Simulation summary

- GeSe2 (P3121): PBEsol+D3(BJ) V/N 24 Å³ per atom
- anti-Ruddlesden–Popper Ca4As2O (#139), +0.75% isotropic strain within the (100) plane: r2SCAN meta-GGA V/N 23 Å³ per atom
- Ag2 In3 Ni1 (#156): optPBE-vdW V/N 21 Å³ per atom
- NbWSe2Te2 (P3m1), +0.5% biaxial strain in the (0001) plane: rev-vdW-DF2 V/N 24 Å³ per atom
- K2CdZnF6 (Fm-3m): HSE06 hybrid DFT V/N 15 Å³ per atom
- Cd2 La1 Rh1 (#63): PET-MAD-S 1.6 (machine-learned potential) V/N 23 Å³ per atom
- InGa2AlSb4 (C2): r2SCAN meta-GGA V/N 30 Å³ per atom
- Al6 S1 Se5 (#156), +3% isotropic strain within the (0001) plane: rev-vdW-DF2 V/N 25 Å³ per atom
- B1 Ga4 P5 (#160), at 3 gigapascals: DFT (PBEsol) V/N 18 Å³ per atom
- As1 Mo1 P1 (#13): DFT (PBEsol) V/N 16 Å³ per atom
- Pd1 Sc1 Sn1 (#189), -1% [0001] uniaxial strain: PET-OMat-S (machine-learned potential) V/N 20 Å³ per atom
- Cd5S4Se (R3m): DFT (PBEsol) V/N 25 Å³ per atom
- beta-B2O3 (#36): SCAN V/N 7 Å³ per atom; vs lab value: B2O3 (P3121): volume = 9.05 Å³/atom (diffraction)
- Ge2 Mo1 Nb2 (#127): r2SCAN meta-GGA V/N 16 Å³ per atom
- Fe3 Mn1 N4 (#7): DFT (PBEsol) V/N 9 Å³ per atom
- Ni1 O3 Sc1 (#161): DFT (PBEsol) V/N 10 Å³ per atom
- Cu1 Mo1 (#51): r2SCAN meta-GGA V/N 14 Å³ per atom
- Hf1 N2 W1 (#174), -1.6% isotropic strain within the (10-10) plane: DFT-LDA V/N 11 Å³ per atom
- Pb5CdSe6 (P-3m1), at 2 GPa: DFT (PBEsol) V/N 26 Å³ per atom
- Cr3 Hf2 N7 Ti2 (#160), at 6 gigapascals: DFT (PBEsol) V/N 9 Å³ per atom
- Hf1 N2 Nb3 (#99): DFT (PBEsol) V/N 13 Å³ per atom
- InSb (P42/mnm): r2SCAN meta-GGA V/N 37 Å³ per atom; vs lab value: InSb (F-43m): volume = 33.85 Å³/atom (diffraction)
- Ga1 Ti6 Zn1 (#200), +1.5% isotropic strain within the (001) plane: DFT (PBEsol) V/N 16 Å³ per atom
- Ba1 Ge1 Na2 S1 Se3 (#35): DFT (PBEsol) V/N 26 Å³ per atom
- Ga6 Ir1 Se1 Te1 (#174): DFT (PBEsol) V/N 20 Å³ per atom
- Bi1 Cd2 Ga1 O6 (#146): r2SCAN meta-GGA V/N 12 Å³ per atom
- Mg2NaAlTe4 (I-42m): vdW-DF3-opt2 V/N 34 Å³ per atom
- Ti2TaMoNi2 (P4mm): BLYP V/N 15 Å³ per atom
- Nb6 Si1 W1 (#200): BEEF-vdW V/N 17 Å³ per atom
- Au5 In1 (#10): WC V/N 18 Å³ per atom
- Al1 As2 Ga4 Sb3 (#44), +1% isotropic strain within the (100) plane: PET-OMAD-S (machine-learned potential) V/N 27 Å³ per atom
- Ag2 Cl6 K1 P1 (#146): HSE06 hybrid DFT V/N 32 Å³ per atom